Simulation summary

Calculations on CoRu (space group P-3m1, #164) (lattice parameters set to CoFe values) with HSE06 hybrid DFT yield a magnetization M of 1.7 μ_B/atom.

With DFT (PBEsol), we obtain for BaCaMnCoO₅ (space group I4/mmm, #139) (uniaxial strain ε = -1% along [001]) a magnetization M of 0.6 μ_B/atom.

With DFT (PBEsol), we obtain for CoAg₂Al₂ (space group R3m, #160) (ferromagnetic (0001) sheets with alternating magnetization) a magnetization M of 0.0 μ_B/atom.

Calculations on MnSnSe₄ (space group P2/m, #10) (90-degree spiral spin configuration) with HSE06 hybrid DFT yield a magnetization M of 0.0 μ_B/atom.

Calculations on full-Heusler MnNi₂Sb (under uniaxial strain of +2% in the [001] direction, other dimensions fixed) with DFT (PBEsol) yield a magnetization M of 1.0 μ_B/atom. When unstrained MnNi2Sb (Fm-3m) is measured, the saturation moment per atom is 0.825 μB.

With DFT (PBEsol), we obtain for α-Fe (120-degree spiral spin configuration) a magnetization M of 0.0 μ_B/atom. In experiments on Fe (bcc, Im-3m), the saturation moment per atom is 2.2 μB.

With r2SCAN meta-GGA, we obtain for VO2 (space group Cmcm) (+0.75% biaxial strain in the (001) plane) a magnetization M of 0.3 μ_B/atom.

Calculations on CoPt₃ (space group Pm-3m, #221) (-1% isotropic strain within the (110) plane) with mTASK yield a magnetization M of 0.8 μ_B/atom. Experiment gives unstrained Co0.25Pt0.75 (Pm-3m) a saturation moment per atom of 0.61 μB.

With revTPSS, we obtain for Fe₂In (space group P-3m1, #164) a magnetization M of 1.6 μ_B/atom.

Calculations on Fe2NiPtGe8 (space group Immm) (on the lattice of Fe2CoNiGe8) with r2SCAN meta-GGA yield a magnetization M of 0.2 μ_B/atom.

Calculations on AlMoCo₁₀ (space group R-3, #148) with DFT (PBEsol) yield a magnetization M of 0.9 μ_B/atom.

With PBEsol+SOC, we obtain for MnH₂ (space group I4/mmm, #139) (P = 5 GPa) (remark: not the ground state) a magnetization M of 0.0 μ_B/atom.